Computed values

Al2AsSb (P3m1) (at 2 GPa) was studied in GGA-PBEsol, where its cell volume per atom equals 25.1 Å³/atom. strontium tin oxide (Imma) was studied in r²SCAN+D3(BJ), where its cell volume per atom equals 13.1 Å³/atom. Experimentally, SrSnO3 (Pnma) has a volume of 13.13 Å³/atom (diffraction).